| formula | space group | system | method | formation energy [eV atom⁻¹] | expt. |
|---|---|---|---|---|---|
| tetragonal niobium(IV) fluoride | I4/mmm | - | r2SCAN+rVV10 | -3.25 | - |
| MoAu5P4 | P21/m | no spin | r2SCAN+rVV10 | -0.17 | - |
| monoclinic NiGe6 | P21 | - | r2SCAN | -0.01 | - |
| monoclinic Ba2Bi2OSe4 | P21/m | - | r2SCAN | -1.49 | - |
| triclinic GaAl2V3O12 | P-1 | - | HSE06 | -2.56 | - |
| monoclinic nickel(III) fluoride | C2/c | - | r2SCAN+U | -1.83 | - |
| monoclinic InGaS3 | Cc | - | r2SCAN+rVV10 | -0.76 | - |
| monoclinic ordered In0.5Ga1.5Se3 | Pc | - | r2SCAN+rVV10 | -0.68 | - |
| LuCuO3 | Pnma | - | HSE06 | -2.00 | - |
| orthorhombic ErH2(BH4) | Pban | - | HSE06+D3 | -0.42 | - |
| monoclinic Ba2LaAg2 | C2/m | - | r2SCAN | -0.19 | - |
| monoclinic Mg2NbN3 | C2/c | - | r2SCAN | -1.24 | - |
| hexagonal Y3N | P63/mcm | - | r2SCAN | -0.88 | - |
| Li2C2O4·8H2O | P-1 | - | r2SCAN+rVV10 | -1.21 | - |
| Fe6Sn | R-3m | - | r2SCAN | 0.04 | - |
| orthorhombic MgNb2O4 | Pnnm | treated as non-magnetic | r2SCAN | -2.75 | - |
| rocksalt scandium monosulphide | - | - | r2SCAN | -2.11 | formation enthalpy = -413 kJ/mol (powder, 298 K, mass-loss Knudsen effusion) |
| orthorhombic Cd3TeSe2 | Fdd2 | - | r2SCAN+rVV10 | -0.65 | - |
| ScNbN2 | P63/mmc | - | r2SCAN | -1.87 | - |
| tetragonal SrLa2Al2TiO9 | I4/mmm | - | HSE06 | -3.38 | - |
| monoclinic Bi2IrTe5 | P21/m | - | r2SCAN+rVV10 | -0.20 | - |
| monoclinic La2YCuO5 | P21/m | - | r2SCAN | -3.16 | - |
| monoclinic CrZn3P4 | P21/c | - | r2SCAN+rVV10 | -0.28 | - |
| monoclinic Cu5O4F | P21/m | - | r2SCAN | -0.86 | - |